α-gallium oxide (-1% equibiaxial strain in (0001)) was studied in PBEsol (remark: without LO-TO splitting), where its maximum zone-center phonon frequency (no LO-TO splitting) equals 683 cm-1. When Ga2O3 (corundum, R-3c) is measured, the highest zone-centre phonon is 686.7 cm⁻¹ (film, Raman scattering). stage-1 LiC6 (+3% equibiaxial strain in (0001)) was studied in PBEsol (remark: without LO-TO splitting), where its maximum zone-center phonon frequency (no LO-TO splitting) equals 1235 cm-1. In the lab, unstrained LiC6 (P6/mmm) shows a highest zone-centre phonon of 1595 cm⁻¹ (Raman).